First-principles data

SCAN predicts that C15 V2Ta [Fd-3m] has a cell length a of 7.064 angstrom. In experiments on it, a = 7.16 Å (diffraction).
DD-RSH-CAM gives TbRbSe2 [R-3m] (on the r2SCAN+rVV10 structure) (remark: 4f levels left out) a theoretical electronic band gap of 3.27 eV.
r²SCAN gives α-LiIO3 a volume of 13.4 Å³ per atom. Experimentally, it has a volume of 13.44 Å³/atom (diffraction).
MS2 gives hcp Er an elastic tensor component C33 of 95.4 GPa, an elastic tensor component C44 of 31.2 GPa and an elastic tensor component C66 of 31.9 GPa. As measured, Er (P63/mmc) has a C33 of 85.5 GPa (hcp, single crystal, 298 K) and a C44 of 28.1 GPa (hcp, single crystal, 298 K, adiabatic).
r²SCAN gives zinc-blende CdS [F-43m] an elastic tensor component C33 of 72.8 GPa, an elastic tensor component C44 of 26.7 GPa and an elastic tensor component C66 of 26.7 GPa.
HSEsol gives Ir2EuSi2 [I4/mmm] a TD of 392 K. When Ir2EuSi2 (I4/mmm) is measured, the Debye temperature is 270 K (single crystal, calorimetric, low-temperature specific heat).
vdW-DF2 gives TiCl4 [P21/c] a ΔEf of -1.88 eV/atom.
MS2 gives Re2P [Pnma] a volume of 13.4 Å³ per atom. Experimentally, it has a volume of 13.62 Å³/atom (diffraction).
OFR2 gives marcasite-type OsP2 a ΔEf of -0.56 eV/atom. Measurements on it find a formation enthalpy of -31.5 kcal/mol, or -0.455 eV/atom (298 K).
r²SCAN gives AlOCl [Pmmn] an atomisation energy per atom of 5.20 eV/atom.
BEEF-vdW gives CeIr2 [Fd-3m] a ΔEf of -0.78 eV/atom.
SCAN gives Al6BeO10 [P21/c] a cell length a of 8.903 angstrom, a unit-cell edge length b of 13.788 angstrom, a lattice constant c of 9.532 angstrom and a unit-cell angle β of 90.03 degrees.